Task: estimate the HSE06 result for SmMnO3 in P63cm (remark: 4f moments left out).
Answer: net magnetic moment μ 0.27 μB/atom

Q: What does r2SCAN+U+rVV10 give for trigonal Fr₂MnFeCl₆ in P-3m1?
A: The theoretical density is 4.54 g cm⁻³ and the formation energy with respect to competing phases is -1 meV atom⁻¹.

Task: estimate the r²SCAN result for Bi2CdTiO6 in R3.
Answer: net magnetic moment μ 0.00 μB/atom

Task: estimate the r2SCAN+rVV10 result for RbMnSb in P4/nmm.
Answer: maximum local magnetic moment 4.28 Bohr magnetons, magnetisation μ0M 0.00 T and energy of the lowest non-ferromagnetic order relative to the ferromagnetic state -258 meV per magnetic atom
Experimentally, RbMnSb (P4/nmm) has an ordered moment of 4.22 μB (for Mn, at 9.9 K, by neutron diffraction).

Q: What does r²SCAN give for tetragonal W₅BP₂ in I4/mcm?
A: The net magnetic moment μ is 0.00 μB/atom.

Q: What does r²SCAN give for KCaF3 in Pm-3m?
A: The theoretical density is 2.63 g cm⁻³ and the cohesive energy per atom is 4.80 eV atom⁻¹.
Experiment gives KCaF3 (Pnma) a density of 2.67 g/cm³ (single crystal, laser host, lightly Yb-doped).

Task: estimate the HSEsol result for tetragonal AgGaSi₂P₄ in I-42m.
Answer: calculated VBM–CBM gap 1.03 eV

Task: estimate the vdW-DF3-opt2 result for rhombohedral HoPd₃Au₃Hg in R-3m (remark: 4f moments left out).
Answer: net magnetic moment μ 0.00 μB/atom

Q: What does r2SCAN+rVV10 give for hexagonal antiperovskite Ba3SbN in P63/mmc?
A: The theoretical density is 5.59 g cm⁻³, the formation energy with respect to competing phases is -146 meV atom⁻¹ and the cohesive energy per atom is 3.99 eV atom⁻¹.

Q: What does PBE give for tetragonal germanium (Ge) in I4/mcm?
A: The E_f is 0.31 eV atom⁻¹.

Q: What does PBE give for orthorhombic Mg₂CrO₄Br₂ in Amm2?
A: The theoretical density is 1.95 g cm⁻³, the formation energy with respect to competing phases is 44 meV atom⁻¹ and the cohesive energy per atom is 4.38 eV atom⁻¹.

Q: What does r²SCAN give for cubic TaZn₃ in Pm-3m (spin polarization neglected)?
A: The shear modulus is 83 GPa and the Young's modulus E is 210 GPa.